Calculated properties

scandium aluminum nitride (ScAl2N3) (Imm2) by GGA-PBEsol → volume 11.7 Å³/atom
tin selenide (SnSe) (P3m1), lattice parameters set to SnS values by r²SCAN+rVV10 → mean distance to the nearest neighbour 2.706 Å, mean distance from the Se site to its 3 nearest neighbours 2.706 Å
intermetallic TaRhCu2 (I4/mmm) by GGA-PBEsol → elastic constant C13 176.2 GPa, elastic constant C33 266.2 GPa, elastic constant C44 128.2 GPa, Drude plasma energy (mean over directions) 4.935 eV, Drude plasma energy (in the basal plane) 5.608 eV, Drude plasma energy (along c) 3.187 eV
SnPb2Si (R3m) by DFT-LDA → energy of formation 0.35 eV/atom
intermetallic MgLaAgIn (F-43m) by BEEF-vdW → density of states within about 0.2 eV of the Fermi level 0.495 states/eV per atom, mean Fermi velocity 5.779 10⁵ m/s
LiIrS2 (R-3m) by vdW-DF3-opt1 → volume 15.8 Å³/atom
In2Ga4NP4As (P1), +1% biaxial strain parallel to (100) by r2SCAN meta-GGA → energy relative to the unstrained cell 2.007 meV/atom, mean in-plane stress, positive in tension 1.547 GPa
ordered GeAl0.5Ga1.5O4 (P1) by GGA-PBEsol → bulk modulus 47 GPa
Cu3Au-type TaIr3 by GGA-PBEsol → volume 14.6 Å³/atom; vs lab value: volume 14.67 Å³/atom (diffraction)
intermetallic Hf3Ru (Immm) by GGA-PBEsol → density of states within about 0.2 eV of the Fermi level 0.875 states/eV per atom, mean Fermi velocity 3.435 10⁵ m/s
intermetallic TiPdZnAl (F-43m) by OFR2 → density of states within about 0.2 eV of the Fermi level 0.472 states/eV per atom, mean Fermi velocity 4.190 10⁵ m/s
platinum bismuth telluride (PtBiTe) (Pmn2_1), lattice parameters set to PtSbTe values by vdW-DF-cx → density of states within about 0.2 eV of the Fermi level 0.502 states/eV per atom
SiCO4 (C2221) by r2SCAN meta-GGA → energy of formation -1.97 eV/atom
LaInO3 (P63/mmc), +1.2% biaxial strain in the (0001) plane by GGA-PBEsol → volume 15.6 Å³/atom; vs lab value: unstrained LaInO3 (Pnma): volume 13.97 Å³/atom (295 K, diffraction)
In2AlBAs4 (Amm2), +1.5% biaxial strain parallel to (001) by r2SCAN meta-GGA → lowest optical phonon at the zone centre (negative if imaginary) 49.83 cm⁻¹
intermetallic FePt4 (C2/m) by GGA-PBEsol → density of states within about 0.4 eV of the Fermi level 1.106 states/eV per atom, spin polarisation near the Fermi level -2.95 %, largest spin moment on one atom 2.952 μB